Simulation summary

| Crystal | Symmetry | System | Functional | Remark | Result | experimental value |
|---|---|---|---|---|---|---|
| Sr2As2O2S3 | C2/m | - | PBEsol+D3(BJ) | doubtful | CBM effective mass 0.36 m0 | - |
| BaPdZn$_{2}$ | R$\bar{3}$m | - | HSE12s+SOC | - | minimum optical phonon frequency ω$_{min}$ at the Γ point (imaginary modes negative) 47.13 1/cm | - |
| SiSeS | I212121 | - | DFT (r2SCAN) | - | density 3.161 g/cc; mean NN distance 2.190 Å; a-axis lattice constant 5.615 Å; b-axis lattice constant 5.821 Å; c 8.945 Å; S–neighbour distance averaged over the 2 closest atoms 2.145 Å | SiSeS (phase not stated): density 2.63 g/cm³ (orthorhombic, shock-synthesised) |
| Ca$_{2}$RhAgN | P4/mmm | - | PET-OMat-S (machine-learned potential) | - | elastic constant C$_{44}$ 28.63 GPa; VRH Poisson's ratio 0.269; polycrystalline P-wave velocity 4.930 km s⁻¹; transverse acoustic velocity v$_{T}$ in polycrystalline form 2.771 km s⁻¹; Debye characteristic temperature from elastic data 340.4 K | - |
| FeSi-type ruthenium monosilicide | P2$_{1}$3 | [110] axis strained by +1%, remaining dimensions unchanged | DFT (PBEsol) | - | ΔE vs. the undeformed cell 1.571 meV atom⁻¹; uniaxial tensile stress (negative in compression) 3.858 GPa | - |
| Sr$_{2}$FeTaO$_{6}$ | Fm$\bar{3}$m | - | DFT (PBEsol) | not the ground state | magnetization M 0.48 μB per atom | - |
| CuAgZnSiSTe$_{3}$ | P1 | +0.8% (001) biaxial strain | DFT (PBEsol) | - | minimum optical phonon frequency ω$_{min}$ at the Γ point (imaginary modes negative) 41.44 1/cm | - |
| wurtzite ZnSe | P63mc | -1% biaxial strain in the (11-20) plane | DFT (PBEsol) | - | calculated lowest direct band-gap energy E$_{dir}$ 1.305 eV | unstrained ZnSe (wurtzite, P63mc): band gap 2.8 eV |
| CaZn$_{2}$P | Cm | - | DFT (PBEsol) | - | density of states within about 0.2 eV of the Fermi energy 0.304 states/eV per atom; average Fermi velocity 5.779 10⁵ m/s; direction-averaged Drude plasma frequency 3.898 eV; mean ρ$_{0}$ × λ over crystal directions 21.32 10⁻¹⁶ Ω m² | - |
| HfTi$_{2}$Os$_{3}$Al$_{6}$ | Imm2 | - | vdW-DF-cx | doubtful: it includes the strain energy of another functional's geometry | heat of formation -0.47 eV/atom | - |
| barium gallate | I4$_{1}$/a | - | SevenNet-l3i5 (machine-learned potential) | - | G$_{VRH}$ 19.69 GPa; Young's modulus E in the Hill approximation 55.18 GPa; elastic constant C$_{11}$ 127.1 GPa; elastic constant C$_{12}$ 46.61 GPa; elastic constant C$_{13}$ 79.41 GPa; elastic constant C$_{33}$ 234.7 GPa | - |
| CoAgTe$_{4}$ | P2/m | pressurized to 0.5 GPa | BEEF-vdW | - | density of states within about 0.2 eV of the Fermi energy 0.590 states/eV per atom | - |
| WPtMo$_{2}$S$_{8}$ | P$\bar{6}$m2 | - | BEEF-vdW | - | heat of formation -0.58 eV/atom | - |
| Sc2PO | R-3m | - | DFT (PBEsol) | - | room-temperature resistivity 30.7 μΩ cm | - |
| TiMoInC | P6$_{3}$mc | - | hybrid DFT (HSE06) | - | calculated bandgap energy 0.00 eV | - |
| Cs2K2BeSb2 | R-3m | - | RS-DDH | - | calculated bandgap energy 1.85 eV | - |
| Hf$_{2}$TaVC$_{4}$ | Cmmm | - | HSE12s+SOC | - | calculated bandgap energy 0.00 eV | - |
| La5LuBi2O6 | Cm | - | hybrid DFT (HSE06) | - | average volume per atom 21.7 Å3/atom | - |
| Au$_{3}$AgZn$_{4}$ | R$\bar{3}$m | pressurized to 20 GPa | DFT (PBEsol) | - | average volume per atom 13.7 Å3/atom | - |
| CsKNa$_{2}$Te$_{2}$ | P4mm | +2.4% (110) biaxial strain | PET-OMat-S (machine-learned potential) | - | ΔE vs. the undeformed cell 3.617 meV atom⁻¹; average in-plane normal stress (+ tensile, − compressive) 0.586 GPa | - |
| LiHfRhGe | F$\bar{4}$3m | - | PET-OMAD-S (machine-learned potential) | - | minimum optical phonon frequency ω$_{min}$ at the Γ point (imaginary modes negative) 165.2 1/cm; isotropic average of the lattice thermal conductivity tensor at 300 K 8.833 W/mK; average κ$_{L}$ at 300 K (isotopically pure) 9.154 W/mK | - |
| In$_{3}$Ga$_{3}$Se$_{2}$STe$_{3}$ | P1 | - | r2SCAN+D3(BJ) | - | heat of formation -0.50 eV/atom | - |
| SrAg$_{3}$Si$_{2}$ | P6/mmm | - | vdW-DF2 | - | heat of formation 0.07 eV/atom | - |
| half-Heusler VCoGe | - | - | DFT (LDA) | - | G$_{VRH}$ 98.85 GPa; Young's modulus E in the Hill approximation 256.3 GPa; elastic constant C$_{11}$ 337.0 GPa; elastic constant C$_{12}$ 146.2 GPa; elastic constant C$_{44}$ 101.2 GPa | - |
| NaIn$_{3}$As$_{2}$Te$_{2}$ | P$\bar{4}$m2 | - | hybrid DFT (HSE06) | - | calculated bandgap energy 0.95 eV | - |
| Rb2PbF2Cl2 | I4/mmm | - | DFT (PBEsol) | - | bulk modulus B 25 GPa | - |
| SnC$_{2}$N$_{2}$O$_{2}$ | P$\bar{1}$ | - | rev-vdW-DF2 | doubtful: it includes the strain energy of another functional's geometry | heat of formation -0.55 eV/atom | - |
| magnesium indium oxide | Cmcm | - | r2SCANh | - | calculated bandgap energy 2.88 eV | - |
| Tl$_{3}$SbS$_{3}$ | Cm | using the In$_{3}$SbS$_{3}$ cell parameters | DFT (PBEsol) | without LO-TO splitting | highest phonon wavenumber at q = 0 (without LO–TO splitting) 301 1/cm | unstrained Tl3SbS3 (R3m): highest zone-centre phonon 326 cm⁻¹ (powder, 77 K, infrared absorption) |
| Ta$_{3}$NbN$_{4}$O$_{4}$ | P1 | - | DD-RSH-CAM | - | calculated bandgap energy 3.26 eV | - |
| β-chromium(II) diphosphate | - | - | optB88-vdW+U+SOC | not the ground state | largest atomic spin magnetic moment 3.746 Bohr magnetons; highest atom-resolved orbital moment m$_{L}$ in absolute value 0.014 Bohr magnetons | - |
| LaRu$_{2}$Al$_{2}$ | I4/mmm | - | PET-OMAD-S (machine-learned potential) | - | average volume per atom 18.7 Å3/atom | - |